Relaxed structures from a DFT study of Re on Sb's site in Sb2Se3 (Pnma)

They can include metastable forms and reference structures, such as a clean host or a free molecule. Learned potentials proposed many of the starting structures, and made any amorphous part.

A periodic cell (ReSb23Se36, charge +1, net moment 3 μB), relaxed in HSE06:
60
Lattice="0 0 -11.609 0 -11.9659 0 -12.0115 0 0" pbc="T T T"
Sb -4.194 -8.907 -11.22
Sb -4.326 -4.923 -11.225
Sb -4.201 -0.943 -11.196
Se -10.44 -9.067 -10.955
Se -10.491 -5.058 -10.965
Se -10.48 -1.075 -10.943
Se -6.693 -9.145 -10.413
Se -6.705 -0.735 -10.409
Se -6.659 -4.961 -10.126
Sb -11.634 -11.034 -9.618
Sb -11.613 -7.06 -9.624
Sb -11.65 -3.064 -9.614
Se -3.503 -10.928 -9.398
Se -3.574 -7.004 -9.404
Se -3.605 -2.893 -9.382
Se -9.533 -11.016 -8
Se -9.519 -7.026 -8.01
Se -9.541 -3.043 -8.013
Sb -5.628 -10.914 -7.784
Sb -5.682 -6.94 -7.792
Sb -5.713 -2.95 -7.766
Se -0.645 -8.998 -7.261
Se -0.647 -5.025 -7.27
Se -0.651 -1.033 -7.267
Se -4.538 -4.937 -6.516
Se -4.497 -8.922 -6.44
Se -4.521 -0.946 -6.436
Sb -10.302 -9.032 -6.234
Sb -10.304 -5.041 -6.24
Sb -10.307 -1.058 -6.233
Sb -1.721 -10.982 -5.353
Sb -1.729 -6.999 -5.355
Sb -1.733 -3 -5.354
Se -7.537 -10.959 -5.172
Se -7.56 -7.002 -5.105
Se -7.578 -2.94 -5.11
Se -11.386 -11.002 -4.306
Se -11.403 -7 -4.298
Se -11.4 -3.038 -4.312
Sb -6.361 -0.966 -3.853
Sb -6.358 -8.985 -3.844
Sb -6.443 -4.97 -3.738
Se -2.483 -8.996 -3.564
Se -2.541 -5.001 -3.573
Se -2.484 -1.009 -3.567
Se -8.558 -4.951 -2.208
Se -8.354 -9.175 -2.046
Sb -0.359 -8.968 -2.003
Sb -0.431 -4.984 -1.996
Sb -0.366 -1.001 -1.982
Se -8.355 -0.728 -2.022
Se -5.235 -10.942 -1.586
Se -5.376 -6.918 -1.482
Se -5.384 -2.979 -1.481
Se -1.483 -10.962 -0.625
Se -1.535 -6.997 -0.623
Se -1.55 -2.964 -0.62
Re -7.346 -10.924 -0.519
Sb -7.738 -6.982 -0.426
Sb -7.744 -2.918 -0.429

A periodic cell (ReSb23Se36, net moment 2 μB), relaxed in HSE06:
60
Lattice="0 0 -11.609 0 -11.9659 0 -12.0115 0 0" pbc="T T T"
Sb -4.137 -0.896 -11.349
Sb -4.256 -8.963 -11.25
Sb -4.322 -4.92 -11.182
Se -10.447 -9.066 -10.956
Se -10.5 -5.05 -10.951
Se -10.503 -1.066 -10.943
Se -6.724 -9.138 -10.369
Se -6.634 -0.72 -10.445
Se -6.66 -4.97 -10.116
Sb -11.637 -11.028 -9.59
Sb -11.618 -7.056 -9.615
Sb -11.663 -3.053 -9.596
Se -3.497 -10.942 -9.445
Se -3.577 -7.013 -9.422
Se -3.604 -2.902 -9.415
Se -9.521 -11.012 -8.011
Se -9.515 -7.02 -8.015
Se -9.539 -3.03 -8.024
Sb -5.606 -10.935 -7.808
Sb -5.653 -6.958 -7.794
Sb -5.677 -2.964 -7.798
Se -0.628 -8.999 -7.265
Se -0.632 -5.015 -7.278
Se -0.639 -1.023 -7.273
Se -4.463 -8.945 -6.479
Se -4.544 -4.948 -6.487
Se -4.503 -0.962 -6.453
Sb -10.285 -9.016 -6.223
Sb -10.289 -5.031 -6.238
Sb -10.291 -1.045 -6.236
Sb -1.718 -10.966 -5.353
Sb -1.727 -6.989 -5.359
Sb -1.73 -2.995 -5.348
Se -7.528 -10.958 -5.163
Se -7.567 -7.024 -5.101
Se -7.6 -2.934 -5.094
Se -11.376 -10.995 -4.314
Se -11.38 -7.002 -4.334
Se -11.384 -3.027 -4.327
Sb -6.378 -8.983 -3.768
Sb -6.407 -0.96 -3.802
Sb -6.48 -4.979 -3.735
Se -2.467 -8.98 -3.57
Se -2.497 -5.002 -3.572
Se -2.476 -1.004 -3.567
Se -8.575 -4.947 -2.19
Se -8.384 -9.184 -2.041
Sb -0.338 -8.957 -1.994
Sb -0.378 -4.986 -1.974
Sb -0.354 -0.998 -1.975
Se -8.405 -0.738 -2.004
Se -5.308 -10.974 -1.499
Se -5.413 -6.933 -1.498
Se -5.385 -2.984 -1.493
Se -1.492 -10.947 -0.65
Se -1.526 -6.982 -0.636
Se -1.546 -2.983 -0.648
Re -7.46 -10.94 -0.431
Sb -7.77 -7.006 -0.45
Sb -7.717 -2.873 -0.387

A periodic cell (ReSb23Se36, charge -1, net moment 1 μB), relaxed in HSE06:
60
Lattice="0 0 -11.609 0 -11.9659 0 -12.0115 0 0" pbc="T T T"
Sb -4.13 -8.995 -11.355
Sb -4.141 -0.878 -11.358
Sb -4.313 -4.923 -11.137
Se -10.473 -9.064 -10.951
Se -10.509 -5.048 -10.931
Se -10.51 -1.066 -10.931
Se -6.659 -9.145 -10.424
Se -6.658 -0.696 -10.413
Se -6.648 -4.957 -10.075
Sb -11.657 -11.031 -9.583
Sb -11.649 -7.058 -9.604
Sb -11.681 -3.051 -9.589
Se -3.465 -10.91 -9.468
Se -3.553 -6.988 -9.418
Se -3.579 -2.901 -9.409
Se -9.533 -11.008 -8.024
Se -9.527 -7.034 -8.034
Se -9.543 -3.034 -8.033
Sb -5.578 -10.903 -7.837
Sb -5.618 -6.931 -7.819
Sb -5.652 -2.931 -7.793
Se -0.625 -9.009 -7.266
Se -0.623 -5.03 -7.286
Se -0.627 -1.02 -7.275
Se -4.455 -8.924 -6.47
Se -4.554 -4.921 -6.463
Se -4.46 -0.924 -6.496
Sb -10.275 -9.032 -6.228
Sb -10.285 -5.046 -6.231
Sb -10.277 -1.064 -6.229
Sb -1.718 -10.974 -5.35
Sb -1.727 -3.003 -5.354
Sb -1.727 -6.994 -5.347
Se -7.536 -10.953 -5.141
Se -7.598 -7 -5.068
Se -7.593 -2.903 -5.081
Se -11.366 -3.028 -4.356
Se -11.373 -10.998 -4.312
Se -11.372 -7.002 -4.336
Sb -6.43 -8.966 -3.743
Sb -6.505 -4.963 -3.701
Sb -6.418 -0.958 -3.746
Se -2.454 -8.981 -3.56
Se -2.457 -4.994 -3.564
Se -2.459 -1.021 -3.566
Se -8.585 -4.915 -2.158
Se -8.418 -9.174 -1.99
Sb -0.319 -8.944 -1.973
Sb -0.338 -1.01 -1.96
Se -8.407 -0.705 -1.97
Sb -0.328 -4.976 -1.95
Se -5.404 -6.92 -1.508
Se -5.396 -2.954 -1.475
Se -5.343 -10.924 -1.407
Se -1.5 -10.951 -0.669
Se -1.527 -6.953 -0.663
Se -1.55 -2.987 -0.652
Re -7.502 -10.907 -0.355
Sb -7.728 -7.035 -0.392
Sb -7.735 -2.83 -0.381

A periodic cell (ReSb23Se36, charge -2), relaxed in HSE06:
60
Lattice="0 0 -11.609 0 -11.9659 0 -12.0115 0 0" pbc="T T T"
Sb -4.1 -8.977 -11.359
Sb -4.113 -0.895 -11.344
Sb -4.307 -4.911 -11.12
Se -10.494 -9.056 -10.954
Se -10.508 -5.044 -10.92
Se -10.517 -1.065 -10.931
Se -6.688 -9.156 -10.476
Se -6.687 -0.689 -10.445
Se -6.621 -4.955 -10.035
Sb -11.674 -11.031 -9.586
Sb -11.674 -7.06 -9.612
Sb -11.704 -3.05 -9.605
Se -3.449 -10.902 -9.475
Se -3.537 -7.021 -9.414
Se -3.564 -2.868 -9.394
Se -9.545 -11.004 -8.03
Se -9.547 -7.032 -8.039
Se -9.564 -3.026 -8.035
Sb -5.568 -10.911 -7.876
Sb -5.591 -6.965 -7.793
Sb -5.636 -2.93 -7.758
Se -0.637 -9.007 -7.266
Se -0.636 -5.028 -7.292
Se -0.638 -1.014 -7.275
Se -4.453 -8.936 -6.462
Se -4.53 -4.933 -6.468
Se -4.465 -0.925 -6.49
Sb -10.281 -9.014 -6.238
Sb -10.302 -5.03 -6.224
Sb -10.285 -1.056 -6.231
Sb -1.742 -3.005 -5.357
Sb -1.722 -10.973 -5.345
Sb -1.739 -6.992 -5.343
Se -7.573 -10.958 -5.11
Se -7.611 -7.032 -5.085
Se -7.598 -2.893 -5.102
Se -11.364 -3.025 -4.365
Se -11.378 -10.993 -4.3
Se -11.371 -6.997 -4.34
Sb -6.433 -0.959 -3.753
Sb -6.456 -8.973 -3.737
Sb -6.527 -4.967 -3.732
Se -2.45 -8.975 -3.554
Se -2.449 -4.989 -3.556
Se -2.448 -1.027 -3.563
Se -8.605 -4.899 -2.213
Se -8.405 -9.16 -1.953
Sb -0.303 -8.937 -1.974
Sb -0.3 -4.975 -1.95
Sb -0.324 -1.013 -1.955
Se -8.392 -0.722 -1.945
Se -5.382 -6.893 -1.497
Se -5.386 -2.987 -1.456
Se -5.318 -10.933 -1.394
Se -1.493 -10.95 -0.676
Se -1.52 -6.948 -0.668
Se -1.548 -2.99 -0.652
Re -7.473 -10.924 -0.372
Sb -7.708 -7.015 -0.383
Sb -7.735 -2.858 -0.377

A periodic cell (ReSb23Se36, charge -2), relaxed in HSE06:
60
Lattice="0 0 -11.609 0 -11.9659 0 -12.0115 0 0" pbc="T T T"
Sb -4.117 -8.977 -11.38
Sb -4.124 -0.883 -11.36
Sb -4.318 -4.914 -11.122
Se -10.491 -9.053 -10.95
Se -10.513 -5.044 -10.921
Se -10.515 -1.066 -10.931
Se -6.676 -9.154 -10.456
Se -6.659 -0.691 -10.431
Se -6.652 -4.965 -10.074
Sb -11.663 -11.027 -9.579
Sb -11.665 -7.058 -9.6
Sb -11.691 -3.047 -9.592
Se -3.461 -10.893 -9.475
Se -3.562 -7.012 -9.42
Se -3.587 -2.878 -9.405
Se -9.53 -11 -8.03
Se -9.535 -7.026 -8.03
Se -9.548 -3.019 -8.026
Sb -5.538 -10.894 -7.811
Sb -5.59 -6.983 -7.753
Sb -5.626 -2.936 -7.715
Se -0.638 -9.008 -7.264
Se -0.64 -5.028 -7.289
Se -0.642 -1.013 -7.273
Se -4.456 -0.933 -6.463
Se -4.435 -8.966 -6.431
Se -4.536 -4.952 -6.439
Sb -10.276 -9.012 -6.238
Sb -10.302 -5.022 -6.224
Sb -10.286 -1.05 -6.23
Sb -1.76 -3.008 -5.359
Sb -1.729 -10.979 -5.346
Sb -1.752 -6.991 -5.346
Se -7.566 -10.94 -5.142
Se -7.617 -7.018 -5.075
Se -7.614 -2.889 -5.093
Se -11.372 -3.015 -4.359
Se -11.377 -10.988 -4.299
Se -11.381 -6.995 -4.342
Sb -6.435 -8.986 -3.771
Sb -6.506 -4.969 -3.751
Sb -6.419 -0.957 -3.788
Se -2.46 -8.974 -3.552
Se -2.463 -4.988 -3.56
Se -2.464 -1.029 -3.563
Se -8.567 -4.909 -2.166
Se -8.412 -9.182 -1.996
Sb -0.309 -8.938 -1.986
Sb -0.308 -4.967 -1.964
Sb -0.325 -1.005 -1.975
Se -8.395 -0.722 -1.983
Se -5.388 -6.919 -1.507
Se -5.384 -2.961 -1.467
Se -5.331 -10.929 -1.411
Se -1.49 -10.949 -0.682
Se -1.515 -6.946 -0.671
Se -1.536 -2.983 -0.652
Re -7.485 -10.923 -0.365
Sb -7.709 -7.046 -0.391
Sb -7.725 -2.84 -0.381

A periodic cell (ReSb23Se36, charge +2), relaxed in HSE06:
60
Lattice="0 0 -11.609 0 -11.9659 0 -12.0115 0 0" pbc="T T T"
Sb -4.336 -8.153 -11.212
Sb -4.404 -4.114 -11.182
Sb -4.38 -0.112 -11.208
Se -10.094 -9.955 -11.131
Se -10.444 -5.832 -11.02
Se -10.516 -1.936 -11.038
Se -6.873 -11.854 -10.28
Se -6.906 -8.333 -10.298
Se -6.793 -4.191 -10.061
Sb -11.34 -11.853 -9.623
Sb -11.242 -7.915 -9.616
Sb -11.529 -3.892 -9.52
Se -3.605 -10.125 -9.381
Se -3.63 -6.242 -9.402
Se -3.755 -2.068 -9.366
Se -9.351 -11.853 -7.933
Se -9.272 -7.815 -7.932
Se -9.431 -3.804 -7.948
Sb -5.71 -10.101 -7.764
Sb -5.747 -6.162 -7.812
Sb -5.841 -2.113 -7.732
Se -0.641 -5.882 -7.462
Se -0.685 -1.803 -7.454
Se -0.644 -9.808 -7.418
Se -4.696 -4.127 -6.48
Se -4.62 -8.127 -6.401
Se -4.67 -0.134 -6.391
Sb -10.352 -9.842 -6.209
Sb -10.344 -5.873 -6.218
Sb -10.373 -1.859 -6.249
Sb -1.634 -11.793 -5.485
Sb -1.609 -7.853 -5.5
Sb -1.628 -3.848 -5.508
Se -7.542 -10.144 -4.987
Se -7.541 -6.2 -4.979
Se -7.582 -2.156 -4.964
Se -11.331 -11.762 -4.279
Se -11.29 -7.813 -4.309
Se -11.334 -3.881 -4.305
Se -2.576 -5.824 -3.764
Se -2.526 -1.829 -3.762
Se -2.579 -9.786 -3.732
Sb -6.41 -4.194 -3.665
Sb -6.379 -8.195 -3.602
Sb -6.437 -0.17 -3.616
Sb -0.516 -9.778 -2.14
Sb -0.561 -5.776 -2.114
Se -8.525 -4.138 -2.069
Sb -0.458 -1.798 -2.145
Se -8.447 -11.904 -1.86
Se -8.423 -8.338 -1.899
Se -5.233 -6.107 -1.516
Se -5.264 -2.16 -1.498
Se -5.494 -10.107 -1.418
Se -1.476 -11.777 -0.698
Se -1.519 -3.762 -0.688
Se -1.565 -7.808 -0.599
Sb -7.617 -6.089 -0.383
Sb -7.645 -2.086 -0.345
Re -7.647 -10.04 -0.24

A periodic cell (ReSb23Se36, charge +2, net moment 2 μB), relaxed in HSE06:
60
Lattice="0 0 -11.609 0 -11.9659 0 -12.0115 0 0" pbc="T T T"
Sb -4.358 -8.14 -11.187
Sb -4.409 -4.131 -11.174
Sb -4.409 -0.108 -11.186
Se -10.138 -9.931 -11.115
Se -10.4 -5.828 -11.011
Se -10.507 -1.914 -11.039
Se -6.909 -11.895 -10.274
Se -6.908 -8.315 -10.305
Se -6.801 -4.222 -10.059
Sb -11.358 -11.84 -9.612
Sb -11.258 -7.894 -9.605
Sb -11.523 -3.88 -9.53
Se -3.628 -10.131 -9.367
Se -3.627 -6.245 -9.371
Se -3.738 -2.105 -9.372
Se -9.434 -3.794 -7.955
Se -9.362 -11.812 -7.928
Se -9.297 -7.812 -7.896
Sb -5.737 -10.116 -7.767
Sb -5.749 -6.169 -7.797
Sb -5.827 -2.131 -7.744
Se -0.636 -5.881 -7.477
Se -0.672 -1.788 -7.471
Se -0.665 -9.789 -7.407
Se -4.699 -4.133 -6.462
Se -4.633 -8.153 -6.383
Se -4.662 -0.143 -6.411
Sb -10.369 -1.848 -6.257
Sb -10.376 -9.83 -6.184
Sb -10.363 -5.857 -6.218
Sb -1.636 -11.79 -5.478
Sb -1.628 -7.835 -5.497
Sb -1.64 -3.826 -5.46
Se -7.556 -10.177 -4.994
Se -7.532 -6.221 -4.998
Se -7.569 -2.158 -4.978
Se -11.339 -11.77 -4.276
Se -11.311 -7.798 -4.304
Se -11.339 -3.829 -4.299
Se -2.574 -9.776 -3.728
Sb -6.377 -8.207 -3.663
Se -2.56 -5.787 -3.737
Sb -6.392 -4.202 -3.681
Se -2.544 -1.819 -3.746
Sb -6.407 -0.187 -3.644
Sb -0.504 -9.764 -2.128
Sb -0.52 -5.762 -2.096
Se -8.522 -4.163 -2.103
Sb -0.472 -1.783 -2.109
Se -8.428 -11.941 -1.894
Se -8.418 -8.335 -1.929
Se -5.226 -6.122 -1.543
Se -5.257 -2.184 -1.497
Se -5.44 -10.127 -1.434
Se -1.485 -11.752 -0.657
Se -1.52 -3.762 -0.664
Se -1.513 -7.779 -0.619
Sb -7.597 -6.11 -0.41
Sb -7.645 -2.118 -0.368
Re -7.612 -10.078 -0.31

A periodic cell (ReSb23Se36, charge -2), relaxed in HSE06 with forces of up to 0.13 eV/Å left:
60
Lattice="0 0 -11.609 0 -11.9659 0 -12.0115 0 0" pbc="T T T"
Sb -4.437 -9.551 -11.41
Sb -4.179 -1.375 -11.264
Se -10.1 -0.329 -11.229
Sb -4.435 -5.391 -11.095
Se -10.545 -8.634 -10.909
Se -10.374 -4.749 -10.894
Se -6.873 -9.77 -10.382
Se -6.488 -1.117 -10.03
Se -6.707 -5.34 -9.941
Sb -11.27 -2.557 -9.723
Sb -11.534 -10.678 -9.614
Sb -11.691 -6.612 -9.581
Se -3.384 -11.253 -9.482
Se -3.591 -7.366 -9.481
Se -3.517 -3.356 -9.403
Se -9.488 -10.669 -7.969
Se -9.549 -6.698 -7.99
Se -9.348 -2.637 -7.958
Sb -5.653 -3.367 -7.887
Sb -5.473 -11.226 -7.846
Sb -5.618 -7.29 -7.842
Se -0.625 -4.593 -7.366
Se -0.669 -8.681 -7.26
Se -0.635 -0.693 -7.241
Se -4.457 -1.326 -6.513
Se -4.342 -9.212 -6.446
Se -4.614 -5.317 -6.433
Sb -10.3 -8.572 -6.186
Sb -10.32 -4.601 -6.241
Sb -10.277 -0.592 -6.177
Sb -1.682 -10.546 -5.436
Sb -1.719 -6.58 -5.399
Sb -1.72 -2.57 -5.366
Se -7.42 -11.307 -5.269
Se -7.521 -7.5 -5.066
Se -7.601 -3.378 -5.075
Se -11.345 -10.654 -4.283
Se -11.362 -6.646 -4.345
Se -11.361 -2.711 -4.299
Sb -6.362 -1.399 -3.884
Sb -6.437 -9.454 -3.643
Se -2.454 -8.618 -3.597
Sb -6.611 -5.435 -3.601
Se -2.473 -4.682 -3.558
Se -2.498 -0.717 -3.576
Se -8.578 -1.005 -2.447
Se -8.713 -5.548 -2.158
Sb -0.311 -0.643 -2.119
Sb -0.366 -8.62 -1.982
Sb -0.323 -4.662 -2.024
Se -8.465 -9.747 -1.888
Se -5.473 -7.362 -1.489
Se -5.546 -3.203 -1.463
Se -5.483 -11.487 -1.396
Se -1.463 -10.664 -0.683
Se -1.487 -6.633 -0.613
Se -1.302 -2.648 -0.609
Sb -7.852 -2.515 -0.465
Sb -7.848 -7.495 -0.438
Re -7.719 -11.754 -0.298

A periodic cell (ReSb23Se36, charge +4), relaxed in DD-RSH-CAM:
60
Lattice="0 0 -11.609 0 -11.9659 0 -12.0115 0 0" pbc="T T T"
Sb -4.263 -4.975 -11.293
Sb -4.083 -8.885 -11.125
Sb -4.088 -1.075 -11.092
Se -10.446 -8.99 -10.973
Se -10.488 -5.034 -11.015
Se -10.47 -1.048 -10.968
Se -6.7 -9.25 -10.513
Se -6.7 -0.701 -10.485
Se -6.663 -5.028 -10.195
Sb -11.637 -10.982 -9.675
Sb -11.617 -7.005 -9.629
Sb -11.636 -3.019 -9.642
Se -3.505 -10.974 -9.302
Se -3.599 -7.052 -9.32
Se -3.641 -2.945 -9.294
Se -9.554 -10.973 -7.991
Se -9.524 -6.973 -7.985
Se -9.542 -3.007 -7.993
Sb -5.728 -10.961 -7.847
Sb -5.794 -6.966 -7.729
Sb -5.841 -3.015 -7.714
Se -0.693 -8.943 -7.258
Se -0.693 -1 -7.266
Se -0.683 -4.976 -7.232
Se -4.54 -4.98 -6.552
Se -4.58 -8.984 -6.383
Se -4.634 -0.986 -6.385
Sb -10.347 -8.99 -6.243
Sb -10.331 -4.988 -6.22
Sb -10.35 -1.005 -6.239
Sb -1.744 -6.958 -5.356
Sb -1.746 -2.963 -5.369
Sb -1.741 -10.939 -5.327
Se -7.668 -10.98 -5.19
Se -7.531 -6.994 -5.069
Se -7.56 -3.012 -5.105
Se -11.405 -10.965 -4.271
Se -11.447 -6.938 -4.217
Se -11.439 -3.011 -4.248
Sb -6.277 -9.037 -4.069
Sb -6.323 -0.972 -4.061
Sb -6.293 -4.987 -3.689
Se -2.643 -4.961 -3.581
Se -2.545 -0.966 -3.555
Se -2.533 -8.96 -3.549
Se -8.476 -4.975 -2.194
Se -8.218 -9.304 -1.981
Sb -0.412 -8.944 -1.972
Sb -0.542 -4.965 -2.029
Sb -0.425 -0.97 -1.97
Se -8.222 -0.709 -1.949
Se -5.126 -10.993 -1.808
Se -5.257 -6.955 -1.497
Se -5.292 -3.019 -1.48
Re -7.068 -10.962 -0.697
Se -1.53 -10.927 -0.565
Se -1.587 -6.991 -0.548
Se -1.616 -2.887 -0.545
Sb -7.634 -6.969 -0.444
Sb -7.659 -2.991 -0.412

A periodic cell (ReSb23Se36, charge +3, net moment 1 μB), relaxed in DD-RSH-CAM:
60
Lattice="0 0 -11.609 0 -11.9659 0 -12.0115 0 0" pbc="T T T"
Sb -4.312 -4.976 -11.27
Sb -4.092 -8.892 -11.113
Sb -4.096 -1.071 -11.085
Se -10.436 -8.986 -10.97
Se -10.49 -5.018 -11.005
Se -10.465 -1.05 -10.963
Se -6.681 -9.261 -10.482
Se -6.68 -0.71 -10.46
Se -6.648 -5.013 -10.108
Sb -11.635 -10.984 -9.673
Sb -11.659 -3.018 -9.652
Sb -11.627 -7.003 -9.646
Se -3.472 -10.972 -9.302
Se -3.563 -7.067 -9.316
Se -3.599 -2.927 -9.292
Se -9.549 -10.974 -7.999
Se -9.529 -6.973 -8
Se -9.551 -3.006 -8.007
Sb -5.692 -10.959 -7.84
Sb -5.768 -6.95 -7.77
Sb -5.813 -3.03 -7.758
Se -0.687 -8.944 -7.261
Se -0.69 -0.995 -7.266
Se -0.678 -4.977 -7.237
Se -4.538 -4.979 -6.554
Se -4.564 -8.967 -6.377
Se -4.605 -0.997 -6.389
Sb -10.339 -8.99 -6.25
Sb -10.32 -4.987 -6.235
Sb -10.343 -1.009 -6.242
Sb -1.743 -6.959 -5.355
Sb -1.743 -2.965 -5.367
Sb -1.736 -10.943 -5.338
Se -7.633 -10.994 -5.226
Se -7.542 -7.003 -5.09
Se -7.564 -3.015 -5.122
Se -11.399 -10.963 -4.284
Se -11.428 -3.008 -4.264
Se -11.439 -6.939 -4.234
Sb -6.288 -9.036 -4.078
Sb -6.311 -0.986 -4.083
Sb -6.354 -4.993 -3.666
Se -2.624 -4.959 -3.575
Se -2.52 -0.968 -3.554
Se -2.514 -8.961 -3.548
Se -8.517 -4.978 -2.194
Se -8.208 -9.302 -1.979
Sb -0.383 -8.939 -1.986
Sb -0.513 -4.961 -2.028
Sb -0.397 -0.968 -1.971
Se -8.223 -0.702 -1.955
Se -5.088 -10.985 -1.86
Se -5.308 -6.955 -1.456
Se -5.331 -3.025 -1.449
Re -7.001 -10.979 -0.702
Se -1.509 -10.923 -0.584
Se -1.57 -6.987 -0.571
Se -1.594 -2.892 -0.564
Sb -7.7 -7.025 -0.412
Sb -7.719 -2.964 -0.405

A periodic cell (ReSb23Se36, charge +2, net moment 2 μB), relaxed in DD-RSH-CAM:
60
Lattice="0 0 -11.609 0 -11.9659 0 -12.0115 0 0" pbc="T T T"
Sb -4.329 -4.942 -11.248
Sb -4.113 -1.003 -11.161
Sb -4.229 -8.904 -11.103
Se -10.442 -9.048 -10.975
Se -10.485 -5.062 -10.99
Se -10.472 -1.086 -10.95
Se -6.647 -0.732 -10.452
Se -6.782 -9.203 -10.423
Se -6.67 -4.943 -10.123
Sb -11.636 -11.028 -9.637
Sb -11.623 -7.053 -9.642
Sb -11.652 -3.06 -9.624
Se -3.602 -7.023 -9.37
Se -3.501 -10.954 -9.341
Se -3.593 -2.894 -9.327
Se -9.53 -11.011 -8.006
Se -9.519 -7.019 -8.011
Se -9.535 -3.043 -8.012
Sb -5.683 -10.915 -7.782
Sb -5.764 -2.992 -7.779
Sb -5.769 -6.946 -7.722
Se -0.662 -8.992 -7.267
Se -0.66 -5.019 -7.254
Se -0.666 -1.033 -7.28
Se -4.525 -4.954 -6.541
Se -4.511 -8.925 -6.446
Se -4.594 -0.958 -6.358
Sb -10.315 -9.022 -6.24
Sb -10.305 -5.036 -6.235
Sb -10.321 -1.046 -6.239
Sb -1.731 -6.998 -5.357
Sb -1.726 -10.977 -5.344
Sb -1.734 -3.003 -5.349
Se -7.58 -10.913 -5.199
Se -7.532 -6.97 -5.127
Se -7.574 -2.945 -5.111
Se -11.385 -11.001 -4.297
Se -11.406 -6.997 -4.278
Se -11.401 -3.039 -4.288
Sb -6.355 -0.924 -3.988
Sb -6.297 -8.953 -3.908
Sb -6.385 -4.951 -3.704
Se -2.497 -8.997 -3.558
Se -2.566 -4.999 -3.569
Se -2.498 -1.005 -3.554
Se -8.54 -4.955 -2.221
Se -8.284 -9.18 -2.074
Sb -0.363 -8.972 -1.989
Sb -0.45 -4.995 -1.994
Sb -0.371 -1.001 -1.968
Se -8.334 -0.671 -1.972
Se -5.174 -10.984 -1.698
Se -5.355 -6.92 -1.466
Se -5.358 -2.981 -1.49
Se -1.497 -10.959 -0.602
Re -7.203 -10.934 -0.616
Se -1.56 -7.012 -0.597
Se -1.561 -2.961 -0.593
Sb -7.761 -6.966 -0.459
Sb -7.716 -2.908 -0.396

A periodic cell (ReSb23Se36, charge +1, net moment 3 μB), relaxed in DD-RSH-CAM:
60
Lattice="0 0 -11.609 0 -11.9659 0 -12.0115 0 0" pbc="T T T"
Sb -4.19 -8.909 -11.222
Sb -4.32 -4.923 -11.219
Sb -4.197 -0.943 -11.199
Se -10.438 -9.068 -10.963
Se -10.492 -5.061 -10.973
Se -10.479 -1.079 -10.95
Se -6.695 -9.141 -10.407
Se -6.707 -0.737 -10.402
Se -6.664 -4.961 -10.119
Sb -11.645 -11.035 -9.622
Sb -11.625 -7.061 -9.628
Sb -11.663 -3.065 -9.618
Se -3.496 -10.928 -9.392
Se -3.569 -7.004 -9.397
Se -3.599 -2.892 -9.374
Se -9.528 -11.017 -8.007
Se -9.515 -7.026 -8.016
Se -9.537 -3.043 -8.02
Sb -5.636 -10.913 -7.78
Sb -5.691 -6.938 -7.786
Sb -5.722 -2.951 -7.759
Se -0.649 -8.997 -7.266
Se -0.651 -5.024 -7.275
Se -0.655 -1.033 -7.271
Se -4.535 -4.936 -6.507
Se -4.494 -8.92 -6.432
Se -4.519 -0.945 -6.428
Sb -10.296 -9.032 -6.235
Sb -10.299 -5.04 -6.24
Sb -10.301 -1.058 -6.234
Sb -1.727 -10.982 -5.353
Sb -1.736 -6.999 -5.355
Sb -1.739 -3.001 -5.354
Se -7.536 -10.959 -5.181
Se -7.56 -7.001 -5.114
Se -7.579 -2.94 -5.119
Se -11.382 -11.002 -4.302
Se -11.4 -7.001 -4.294
Se -11.396 -3.038 -4.307
Sb -6.351 -0.967 -3.856
Sb -6.347 -8.984 -3.848
Sb -6.436 -4.97 -3.739
Se -2.486 -8.996 -3.557
Se -2.546 -5.001 -3.566
Se -2.487 -1.008 -3.56
Se -8.565 -4.951 -2.214
Se -8.362 -9.176 -2.054
Sb -0.345 -8.968 -2.001
Sb -0.42 -4.983 -1.993
Sb -0.353 -1 -1.979
Se -8.364 -0.727 -2.027
Se -5.238 -10.942 -1.59
Se -5.373 -6.917 -1.488
Se -5.381 -2.979 -1.487
Se -1.484 -10.96 -0.62
Se -1.535 -6.997 -0.617
Se -1.551 -2.962 -0.614
Re -7.355 -10.923 -0.517
Sb -7.743 -6.983 -0.426
Sb -7.749 -2.917 -0.427

A periodic cell (ReSb23Se36, net moment 2 μB), relaxed in DD-RSH-CAM:
60
Lattice="0 0 -11.609 0 -11.9659 0 -12.0115 0 0" pbc="T T T"
Sb -4.25 -8.963 -11.251
Sb -4.132 -0.901 -11.344
Sb -4.317 -4.921 -11.18
Se -10.446 -9.065 -10.964
Se -10.5 -5.053 -10.96
Se -10.501 -1.07 -10.952
Se -6.724 -9.135 -10.362
Se -6.637 -0.722 -10.437
Se -6.665 -4.97 -10.11
Sb -11.647 -11.029 -9.594
Sb -11.63 -7.057 -9.619
Sb -11.675 -3.055 -9.6
Se -3.489 -10.942 -9.437
Se -3.571 -7.013 -9.415
Se -3.596 -2.902 -9.406
Se -9.516 -11.012 -8.018
Se -9.511 -7.02 -8.024
Se -9.536 -3.03 -8.032
Sb -5.616 -10.933 -7.803
Sb -5.662 -6.956 -7.787
Sb -5.687 -2.964 -7.791
Se -0.631 -8.999 -7.271
Se -0.637 -5.015 -7.283
Se -0.643 -1.023 -7.279
Se -4.46 -8.943 -6.47
Se -4.541 -4.945 -6.479
Se -4.501 -0.96 -6.446
Sb -10.279 -9.015 -6.224
Sb -10.284 -5.031 -6.239
Sb -10.285 -1.046 -6.236
Sb -1.723 -10.967 -5.353
Sb -1.733 -6.99 -5.358
Sb -1.735 -2.996 -5.347
Se -7.529 -10.958 -5.174
Se -7.569 -7.023 -5.109
Se -7.6 -2.935 -5.106
Se -11.371 -10.996 -4.308
Se -11.377 -7.003 -4.33
Se -11.38 -3.028 -4.322
Sb -6.371 -8.983 -3.771
Sb -6.396 -0.962 -3.809
Sb -6.472 -4.978 -3.737
Se -2.47 -8.979 -3.562
Se -2.502 -5.002 -3.565
Se -2.478 -1.004 -3.561
Se -8.581 -4.947 -2.197
Se -8.391 -9.187 -2.048
Sb -0.325 -8.956 -1.99
Sb -0.368 -4.985 -1.97
Sb -0.341 -0.997 -1.971
Se -8.41 -0.736 -2.011
Se -5.316 -10.973 -1.504
Se -5.409 -6.933 -1.506
Se -5.383 -2.983 -1.501
Se -1.493 -10.946 -0.644
Se -1.526 -6.981 -0.628
Se -1.548 -2.979 -0.641
Re -7.464 -10.94 -0.43
Sb -7.775 -7.008 -0.448
Sb -7.724 -2.874 -0.387
